When Mg substituting for Zn in Sc4AgZn2In (R-3m) (1 in 8) is calculated with r²SCAN, the substitution energy is 0.54 eV.
When tetragonal NbRu₃ (I4/mmm) is calculated with r²SCAN, the energy of formation is -0.09 eV/atom.
We ran HSE06 on the monoclinic MgLa₂Pt₂Al₃ (010) surface (Cm) (film thickness 4.3 Å) and found that its work function is 3.41 eV.
When substitutional Hg on the In site (HgIn) in cubic InFeF₃ (Pm3̄m) (1 out of 8) is calculated with PBEsol+DMFT, the largest lasting moment of a d shell in the paramagnet is 3.912 μB and the largest instantaneous moment of a d shell is 3.923 μB.
When rhombohedral RuCo₅Ni (R3m) is calculated with r²SCAN, the energy of formation is 0.09 eV/atom.
We ran CHGNet 0.3.0 (machine-learned potential) on the orthorhombic TiVO₄ (010) surface (Imm2) (film thickness 3.8 Å) and found that its surface energy is 0.36 J/m2.
Experiment gives FeCr2O4 (Fddd) a band gap of 2.5 eV (single crystal, 10 K, optical conductivity onset from reflectivity). We ran GW (G0W0@r²SCAN) on CaTi2O4-type FeCr₂O₄ and found that its calculated widest gap near the Fermi level is 1.642 eV and its calculated gap between filled and empty levels is 1.129 eV.
As measured, UO3 (P-3m1) has a band gap of 2.26 eV (film, UV-vis spectroscopy). When the α-UO₃ (101̄0) surface (P3̄m1) (film thickness 9.8 Å) is calculated with GGA-PBEsol, the calculated band gap is 1.68 eV.